Simulation summary

| Formula | Symmetry | Case | experimental value | Theory | Remark | E_vac − E_VBM [eV] |
|---|---|---|---|---|---|---|
| Pb6S3Se2Te | C2/m | (100) surface, 19.2 Å film | - | PBEsol | - | 4.36 |
| WMoSe4 | - | nanosheet | - | PW91 | - | 5.15 |
| AgInTe2 | I-42d | (110) surface, 9.3 Å film | - | r2SCAN | - | 5.39 |
| VCl3 | R-3 | sheet, 2 layers | - | r2SCAN+rVV10 | - | 6.55 |
| ZnSiPAs | Cc | (010) surface, 3.9 Å film | - | r2SCAN | - | 5.84 |
| hexagonal gallium(III) nitride(10-10) | - | 5.5 Å film | GaN (P63mc): ionisation energy = 7.5 eV (p-type; sum of electron affinity and band gap) | PBEsol | - | 5.79 |
| 15R-zinc sulphide(11-20) | - | 7.7 Å film | ZnS (phase not stated): ionisation energy = 7.5 eV (photothreshold) | LDA | - | 6.22 |
| orthorhombic BeCd2SSe2(0 1 0) | Imm2, no. 44 | 12.3 Å film | - | HSE06@PBE | - | 6.00 |
| tetragonal SnSiO4(1 0 0) | P-42_1m, no. 113 | 11.3 Å film | - | PBE+D3 | - | 7.50 |
| Sn2SSe3 | - | nanosheet | - | HSE06 | doubtful | 6.52 |
| GaAl2As3 | Imm2 | (010) surface, 6.1 Å film | - | HSE06@PBE | - | 5.58 |
| Sn2ZrPtS4Se4 | - | sheet | - | HSE06 | - | 6.48 |
| baddeleyite-type titania(0 0 1) | - | 7.4 Å film | TiO2 (P42/mnm): ionisation energy = 7.36 eV (single crystal, (001) face, photoelectron spectroscopy) | PBEsol | - | 7.73 |
| orthorhombic Li2TaNbO6(0 1 0) | Amm2, no. 38 | 9.8 Å film | - | PBEsol | - | 7.59 |
| monoclinic sodium hydroxide(0 1 0) | - | 8.4 Å film | - | LDA | - | 4.47 |
| 3R-molybdenum diselenide | R3m, no. 160 | nanosheet, 1 layer | - | rev-vdW-DF2 | - | 5.54 |
| HfO2 (hafnia) | - | (001)-oriented film, about 8 Å thick | - | PBEsol | - | 7.26 |
| t-zirconium dioxide(1 0 0) | - | 9.1 Å film | - | PBE | - | 5.08 |
| trigonal Ga2TeSe | P3m1, no. 156 | nanosheet, 1 layer | - | PBE+D3(BJ) | doubtful | 5.08 |
| InGa3S4 | - | nanosheet | - | MS2 | doubtful | 6.55 |
| Nb2O5 (niobium(V) oxide) | - | neutral vacant niobium site (5-fold site) in a sheet, 28-atom cell | - | r2SCAN | doubtful | 9.24 |
| monoclinic KO3Cl(0 1 0) | - | 14.0 Å film | - | r2SCAN | - | 6.93 |
| orthorhombic GaAl4Sb5(0 1 0) | Imm2, no. 44 | 10.9 Å film | - | LAK | - | 4.93 |
| monoclinic Ba2LaTaO6(0 1 0) | C2/m, no. 12 | 9.1 Å film | - | PBEsol | - | 5.09 |